Task: estimate the PBE+D3(BJ) result for rock-salt zinc oxide.
Answer: atomic volume 9.9 Å³ per atom
Experiment gives ZnO (P63mc) a volume of 11.80 Å³/atom (diffraction).

Task: estimate the PET-OMat-S (machine-learned potential) result for Sr2ZrTiO6 (I4/m).
Answer: atomic volume 13.2 Å³ per atom

Q: What does PBEsol give for Sb (P4/mmm)?
A: The atomic volume is 28.7 Å³ per atom.
As measured, Sb (R-3m) has a volume of 30.20 Å³/atom (diffraction).

Task: estimate the PET-OMAD-S (machine-learned potential) result for trigonal CdZnSSe (P3m1, #156) (under 4 GPa).
Answer: atomic volume 22.1 Å³ per atom

Task: estimate the PET-MAD-S 1.6 (machine-learned potential) result for Al4P2AsSb (Pmm2) (+1% uniaxial strain along [100]).
Answer: atomic volume 23.3 Å³ per atom

Task: estimate the GFN1-xTB (tight binding) result for cubic zirconium disulfide (Fm-3m, #225).
Answer: atomic volume 20.4 Å³ per atom

Task: estimate the PBE result for Ni3Zn3Sn2 (Pmm2) (-1% uniaxial strain along [001]).
Answer: atomic volume 15.1 Å³ per atom

Task: estimate the SevenNet-0 (machine-learned potential) result for orthorhombic PZT 50/50 (Pmm2, #25).
Answer: atomic volume 14.5 Å³ per atom

Task: estimate the PBEsol result for cubic CsGeBr3 (Pm-3m).
Answer: atomic volume 32.6 Å³ per atom

Q: What does PBEsol give for cubic ordered Ta0.5Nb0.5Co2 (F-43m, #216) (uniaxial strain ε = +1% along [001])?
A: The atomic volume is 12.3 Å³ per atom.

Q: What does PET-OMat-S (machine-learned potential) give for CuAu-ordered Ga0.5Al0.5N?
A: The atomic volume is 11.2 Å³ per atom.

Task: estimate the PW91 result for hexagonal NaZn2 (P6/mmm, #191) (under 16 GPa).
Answer: atomic volume 14.6 Å³ per atom

Q: What does r2SCAN give for tetragonal palladium oxide (P42/mmc, #131)?
A: The atomic volume is 12.5 Å³ per atom.
When it is measured, the volume is 12.23 Å³/atom (diffraction).

Task: estimate the PBEsol result for orthorhombic silica (Cmcm, #63).
Answer: atomic volume 17.8 Å³ per atom
In experiments on SiO2 (P3121), the volume is 12.56 Å³/atom (diffraction).

Task: estimate the MACE-MPA-0 (machine-learned potential) result for Ni3Sb (Pm-3m).
Answer: atomic volume 12.9 Å³ per atom
In experiments on Ni3Sb (Pmmn), the volume is 13.02 Å³/atom (diffraction).

Task: estimate the r2SCAN result for trigonal ordered Hf1.5Ti1.5C2 (P3m1, #156) (under 4 GPa).
Answer: atomic volume 13.5 Å³ per atom

Q: What does MACE-MPA-0 (machine-learned potential) give for orthorhombic GeSiO3 (Amm2, #38)?
A: The atomic volume is 12.6 Å³ per atom.

Task: estimate the PBE result for half-Heusler LuNiBi (F-43m, #216) ((001) plane strained biaxially by -0.5%).
Answer: atomic volume 21.9 Å³ per atom

Task: estimate the MACE-MPA-0 (machine-learned potential) result for In2CdMnCl6 (R3) (remark: doubtful: it relaxed to a cell whose proportions differ from the given one's by over 8%).
Answer: atomic volume 32.4 Å³ per atom

Q: What does PBE+D3(BJ) give for trigonal ordered GaSb0.5As0.5 (P3m1, #156)?
A: The atomic volume is 25.8 Å³ per atom.

Q: What does SevenNet-0+D3(BJ) (machine-learned potential) give for hexagonal ScNbAs2 (P-6m2, #187) (under 10 GPa)?
A: The atomic volume is 16.9 Å³ per atom.

Task: estimate the LDA result for rhombohedral Pb2ZrSnO6 (R3m, #160) ((0001) plane strained biaxially by -1.6%).
Answer: atomic volume 13.6 Å³ per atom

Task: estimate the PBEsol result for ZnN4H8Br2 (C2/m) (+2% biaxial strain in the (001) plane).
Answer: atomic volume 10.3 Å³ per atom

Task: estimate the r2SCAN+D3(BJ) result for monoclinic CdSn5O6 (Cm, #8) (under 10 GPa).
Answer: atomic volume 14.5 Å³ per atom